{"formula": "Cl6 Sb1 Tl3", "sg": "No. 225", "case": "at 1.5 GPa", "xc": "DFT-LDA", "calculated band gap Eg [eV]": 0.8}
{"formula": "gallium phosphide (GaP)", "sg": "No. 166", "case": "at 12 GPa", "xc": "GGA-PBEsol", "calculated band gap Eg [eV]": 0.5, "measured": "GaP (cubic, F-43m) at ambient pressure: band gap = 2.26 eV (300 K)"}
{"formula": "Fe4Co5Ni", "sg": "P4/mmm", "case": "-3% uniaxial strain along [100]", "xc": "r²SCAN", "calculated band gap Eg [eV]": 0.0}
{"formula": "Pb2Si4CGe5", "sg": "P3m1", "case": "at 1.5 GPa", "xc": "rVV10", "calculated band gap Eg [eV]": 0.0}
{"formula": "O4 Si1 Sn1", "sg": "No. 65", "xc": "B3LYP", "calculated band gap Eg [eV]": 4.6}
{"formula": "Ga3 P2 Sb1", "sg": "No. 156", "case": "on the lattice of In3P2Sb", "xc": "r²SCAN", "calculated band gap Eg [eV]": 0.0, "measured": "Ga3 P2 Sb1 (alloy, F-43m): band gap = 1.7 eV (film, spectroscopic ellipsometry)"}
{"formula": "Ge3 N8 Si3", "sg": "No. 174", "case": "+3% uniaxial strain along [0001]", "xc": "LAK", "calculated band gap Eg [eV]": 3.9}
{"formula": "Al5 As1 P4", "sg": "No. 82", "case": "+2.4% uniaxial strain along [001]", "xc": "PBE+D3(BJ)", "calculated band gap Eg [eV]": 1.4}